Simulation summary

DFT-HSE06 run on Au7Ru (I4/mmm) finished: formation energy from the elements = 0.18 eV atom⁻¹
DFT (LDA) run on VPt4 (C2/m) (remark: doubtful: it includes the strain energy of another functional's geometry) finished: formation energy from the elements = -0.37 eV atom⁻¹
DFT-HSE06 run on FSSm (P4/nmm), P = 16 GPa (remark: doubtful) finished: computed bandgap energy = 0.87 eV [lab value: FSSm (P4/nmm) at ambient pressure: band gap = 2.53 eV (optical absorption edge)]
PBE0 run on CaF6Si (R-3), -1% uniaxial strain parallel to [0001] finished: computed bandgap energy = 10.52 eV
SevenNet-0 (machine-learned potential) run on KRb3I4 (Cmmm) finished: GH = 2.85 GPa, E_VRH = 7.87 GPa, isotropic Poisson ratio (VRH) = 0.378, longitudinal sound speed in the polycrystalline material = 2.112 km/s, transverse acoustic velocity vT in polycrystalline form = 0.934 km/s, Debye temperature from elastic constants = 84.67 K
DFT-PBEsol run on SrMgSSe (R3m) finished: incompressibility = 58 GPa
PBEsol+SOC run on CoHfPd2 (P4/mmm) finished: magnetic moment per atom = 0.18 μB per atom
r2SCAN+D3(BJ) run on NbS2 (R-3m) finished: density of electronic states g(E) within roughly 0.2 eV on either side of the Fermi level = 0.616 states/eV per atom, mean Fermi speed = 4.372 10⁵ m/s
DFT-PBEsol run on Co3PtNi2 (I41/amd), +2.4% biaxial strain in the (001) plane finished: magnetic moment per atom = 1.15 μB per atom
DFT (LDA) run on Cu2Si2Zn (C2/m), (001)-plane biaxial strain: +1% finished: density of electronic states g(E) within roughly 0.2 eV on either side of the Fermi level = 0.305 states/eV per atom
r2SCAN+D3(BJ)-ATM run on F4Xe (I4/m), P = 4 GPa finished: hole effective mass mh* harmonically averaged over directions = 2.176 m_e
DFT-r2SCAN run on Cu2DyPb (Fm-3m) finished: density of electronic states g(E) within roughly 0.2 eV on either side of the Fermi level = 1.999 states/eV per atom, mean Fermi speed = 1.257 10⁵ m/s, spin polarisation of the electronic states near the Fermi level = -88.57 %, GH = 21.38 GPa, E_VRH = 58.16 GPa, second-order elastic constant C11 = 86.51 GPa
DFT-PBEsol run on C2CoFeNi4Zn2 (I4/mmm) finished: second-order elastic constant C33 = 492.5 GPa, second-order elastic constant C44 = 91.64 GPa, isotropic Poisson ratio (VRH) = 0.311, longitudinal sound speed in the polycrystalline material = 6.670 km/s, transverse acoustic velocity vT in polycrystalline form = 3.492 km/s, Debye temperature from elastic constants = 536.6 K
DD-RSH-CAM run on NbO10Ta3 (P1), +1.5% uniaxial strain parallel to [100] finished: computed bandgap energy = 5.22 eV
r2SCAN+D3(BJ) run on C5H5N3O (P-1) finished: unit-cell edge length a = 5.052 angstrom, b-axis lattice constant = 5.665 angstrom, unit cell dimension c = 9.760 angstrom, D_calc = 1.574 g/cc, ⟨dNN⟩ = 1.145 angstrom, shortest N nearest-neighbour distance = 1.010 angstrom [lab value: a = 5.126, b = 5.71, c = 9.856 Å (100 K, high-resolution powder X-ray diffraction, on the paper's own axes)]
DFT (LDA) run on C2CoHf (P4/nmm) finished: density of electronic states g(E) within roughly 0.2 eV on either side of the Fermi level = 0.452 states/eV per atom
DFT-PBEsol run on ScSn2TaO6 (P4/mmm), on the lattice of ScPb2TaO6 finished: computed lowest direct bandgap = 1.515 eV
DFT-PBEsol run on RbNaPo (P4/nmm) finished: formation energy from the elements = -0.86 eV atom⁻¹
DFT-PBEsol run on Nb5Cu (P4/mmm) finished: density of electronic states g(E) within roughly 0.2 eV on either side of the Fermi level = 0.969 states/eV per atom, GH = 43.20 GPa, E_VRH = 120.1 GPa, second-order elastic constant C11 = 247.0 GPa, second-order elastic constant C12 = 165.7 GPa, second-order elastic constant C13 = 136.3 GPa
SevenNet-l3i5 (machine-learned potential) run on CoNi4 (R-3m) finished: GH = 92.56 GPa, E_VRH = 244.2 GPa, second-order elastic constant C11 = 375.7 GPa, second-order elastic constant C12 = 165.0 GPa, second-order elastic constant C13 = 132.4 GPa, second-order elastic constant C33 = 413.1 GPa
DFT-PBEsol run on CuFeO2 (C2/m), (001)-plane biaxial strain: +1.2% finished: longest O–X distance (X = first-shell neighbor) = 2.062 angstrom, out-of-plane strain ε⊥ for the (001) orientation = -0.614 %
rVV10 run on MoNbS6W (Cm) finished: formation energy from the elements = -1.01 eV atom⁻¹
PET-OMAD-S (machine-learned potential) run on Nb6TaZr (Amm2), +3.6% [001]/[010] shear strain finished: energy relative to the unstrained structure = 0.921 meV per atom, shear stress τ = 0.458 GPa
SevenNet-l3i5 (machine-learned potential) run on CdO3Pb2 (I4/mmm) finished: formation energy from the elements = -1.01 eV atom⁻¹
DFT-PBEsol run on CoIr2Ta (Ama2) finished: density of electronic states g(E) within roughly 0.2 eV on either side of the Fermi level = 0.567 states/eV per atom, GH = 173.6 GPa, E_VRH = 442.1 GPa, isotropic Poisson ratio (VRH) = 0.273, longitudinal sound speed in the polycrystalline material = 5.439 km/s, transverse acoustic velocity vT in polycrystalline form = 3.038 km/s
OFR2 run on Ni5Sn (C2/m) finished: density of electronic states g(E) within roughly 0.2 eV on either side of the Fermi level = 1.244 states/eV per atom
SevenNet-l3i5+D3(BJ) (machine-learned potential) run on I6MgNaY (P312) finished: second-order elastic constant C44 = 7.31 GPa, isotropic Poisson ratio (VRH) = 0.337, longitudinal sound speed in the polycrystalline material = 2.673 km/s, transverse acoustic velocity vT in polycrystalline form = 1.326 km/s, Debye temperature from elastic constants = 132.7 K
DFT-r2SCAN run on HfZn3Zr2 (I4/mmm), ordered I4/mmm structure with 67% unlike-atom pairs finished: density of electronic states g(E) within roughly 0.4 eV on either side of the Fermi level = 0.407 states/eV per atom, total-energy difference E − E(ordered P4/mmm) = 1.349 meV per atom
PET-OMat-S+D3(BJ) (machine-learned potential) run on Ge3Os4Si3 (C222) (remark: without LO-TO splitting) finished: top zone-centre optical mode = 503 cm^-1
DFT (LDA) run on AlCd2CuTe4 (I-42m) finished: hole effective mass mh* harmonically averaged over directions = 0.161 m_e
rVV10 run on CuF6Rh (Cm) (remark: doubtful) finished: mean atomic volume = 12.4 Å³/atom
HSE06+D3(BJ) run on S7Ta2TeW2 (P3m1) finished: density of electronic states g(E) within roughly 0.4 eV on either side of the Fermi level = 0.308 states/eV per atom